Calculated properties

* Ta2Nb3N5 in C2/m: PET-OMat-S (machine-learned potential) (remark: without LO-TO splitting) highest optical phonon frequency at Γ 590 1/cm
* hexagonal close-packed Ni: EAM (force field) (remark: without LO-TO splitting) highest optical phonon frequency at Γ 309 1/cm
* double perovskite BiCl$_{6}$Cs$_{2}$Cu, at 2 GPa: GGA-PBEsol (remark: without LO-TO splitting) highest optical phonon frequency at Γ 296 1/cm
* B$_{4}$InN$_{6}$Sc in P3m1, no. 156: MACE-MPA-0 (machine-learned potential) (remark: without LO-TO splitting) highest optical phonon frequency at Γ 1085 1/cm
* GeO$_{4}$Sn in Cmmm, no. 65, +1% biaxial strain in the (001) plane: PET-OMat-S (machine-learned potential) (remark: without LO-TO splitting) highest optical phonon frequency at Γ 720 1/cm
* BaSi$_{2}$ in P6/mmm, no. 191, at 0.5 GPa: GGA-PBEsol (remark: without LO-TO splitting) highest optical phonon frequency at Γ 443 1/cm [experimental value: BaSi2 (orthorhombic, Pnma): highest zone-centre phonon = 486 cm⁻¹ (film, Raman microscopy)]
* alpha-GeTe in R3m, no. 160, +2.25% biaxial strain in the (0001) plane: GGA-PBE (remark: without LO-TO splitting) highest optical phonon frequency at Γ 125 1/cm [experimental value: unstrained GeTe (R3m): highest zone-centre phonon = 123 cm⁻¹ (Raman)]
* O$_{6}$SnSrTi$_{2}$ in Fm$\bar{3}$m, no. 225: SevenNet-0 (machine-learned potential) (remark: without LO-TO splitting) highest optical phonon frequency at Γ 789 1/cm
* Al$_{2}$AsGaSb$_{2}$ in Imm2, no. 44, at 1.5 GPa: GGA-PBEsol (remark: without LO-TO splitting) highest optical phonon frequency at Γ 358 1/cm
* AlGaSb$_{2}$ in P$\bar{4}$m2, no. 115: GGA-PBE (remark: without LO-TO splitting) highest optical phonon frequency at Γ 316 1/cm
* O$_{9}$Sr$_{3}$Ti$_{2}$Zr in P$\bar{3}$m1, no. 164: SevenNet-0 (machine-learned potential) (remark: without LO-TO splitting) highest optical phonon frequency at Γ 819 1/cm
* CsI$_{6}$PtRb in F$\bar{4}$3m, no. 216: GGA-PBEsol (remark: without LO-TO splitting) highest optical phonon frequency at Γ 183 1/cm
* CoFe$_{2}$Ni in P4/mmm, no. 123: MEAM (force field) (remark: without LO-TO splitting) highest optical phonon frequency at Γ 282 1/cm
* CSiSn$_{2}$ in P$\bar{4}$m2, no. 115: GGA-PBEsol (remark: without LO-TO splitting) highest optical phonon frequency at Γ 489 1/cm
* Ge$_{2}$HfO$_{8}$Si in Immm, no. 71: PET-MAD-S 1.6 (machine-learned potential) (remark: without LO-TO splitting) highest optical phonon frequency at Γ 898 1/cm
* CsCl-type AlPd, +1% biaxial strain in the (110) plane, other dimensions held: MEAM (force field) (remark: without LO-TO splitting) highest optical phonon frequency at Γ 252 1/cm
* In$_{4}$N$_{3}$P in P$\bar{4}$3m, no. 215: GGA-PBE (remark: without LO-TO splitting) highest optical phonon frequency at Γ 468 1/cm
* HfO$_{7}$Sr$_{3}$Zr in I4mm, no. 107: CHGNet 0.3.0 (machine-learned potential) (remark: without LO-TO splitting) highest optical phonon frequency at Γ 676 1/cm
* BGaP$_{2}$ in P3m1, no. 156: vdW-DF-C09 (remark: without LO-TO splitting) highest optical phonon frequency at Γ 708 1/cm
* AuCu$_{2}$InSn$_{2}$ in I4mm, no. 107: PET-OMat-S (machine-learned potential) (remark: without LO-TO splitting) highest optical phonon frequency at Γ 166 1/cm
* GeSi$_{3}$ in P3m1, no. 156, -2% biaxial strain in the (10-10) plane: GFN1-xTB (tight binding) (remark: without LO-TO splitting) highest optical phonon frequency at Γ 465 1/cm [experimental value: Si0.75Ge0.25 (diamond-type random alloy, Fd-3m): highest zone-centre phonon = 502 cm⁻¹ (film, 300 K, Raman scattering)]
* MgSn in Fm$\bar{3}$m, no. 225: GGA-PBEsol (remark: without LO-TO splitting) highest optical phonon frequency at Γ 210 1/cm
* Cd$_{2}$S$_{3}$SeZn$_{2}$ in P3m1, no. 156: Stillinger-Weber (force field) (remark: without LO-TO splitting) highest optical phonon frequency at Γ 445 1/cm
* ZrTiO4 in C2/m: PET-OMat-S (machine-learned potential) (remark: without LO-TO splitting) highest optical phonon frequency at Γ 827 1/cm [experimental value: ZrTiO4 (alloy, Pbcn): highest zone-centre phonon = 799 cm⁻¹ (Raman spectroscopy)]
* RuAl2 in I4/mmm, at 5 GPa: GGA-PBE (remark: without LO-TO splitting) highest optical phonon frequency at Γ 452 1/cm
* La$_{4}$O$_{4}$SSe in P2/m, no. 10: SevenNet-0 (machine-learned potential) (remark: without LO-TO splitting) highest optical phonon frequency at Γ 422 1/cm
* trigonal Te in P3$_{1}$21, no. 152, +2% biaxial strain in the (0001) plane, other dimensions held: PBEsol+D3(BJ) (remark: without LO-TO splitting) highest optical phonon frequency at Γ 126 1/cm [experimental value: unstrained Te (crystalline tellurium, P3121): highest zone-centre phonon = 142 cm⁻¹ (Raman scattering)]
* CuAu-ordered Ga2SbAs in P-4m2, -1.6% biaxial strain in the (110) plane: GGA-PBE (remark: without LO-TO splitting) highest optical phonon frequency at Γ 238 1/cm
* O$_{6}$Pb$_{2}$TiZr in P4mm, no. 99: LDA (remark: without LO-TO splitting) highest optical phonon frequency at Γ 794 1/cm
* MgGeO2 in P4mm: rev-vdW-DF2 (remark: without LO-TO splitting) highest optical phonon frequency at Γ 655 1/cm
* tetragonal S$_{2}$Si in I$\bar{4}$2d, no. 122, -1.5% uniaxial strain along [100]: GGA-PBE (remark: without LO-TO splitting) highest optical phonon frequency at Γ 532 1/cm [experimental value: unstrained S2Si (bulk chain structure of edge-sharing tetrahedra, Ibam): highest zone-centre phonon = 630 cm⁻¹ (Raman)]
* rock-salt ZnO in Fm-3m, +1% biaxial strain in the (001) plane: PET-MAD-S 1.6+D3(BJ) (machine-learned potential) (remark: without LO-TO splitting) highest optical phonon frequency at Γ 307 1/cm [experimental value: unstrained ZnO (P63mc): highest zone-centre phonon = 551.7 cm⁻¹ (single crystal, 10 K, inelastic neutron scattering)]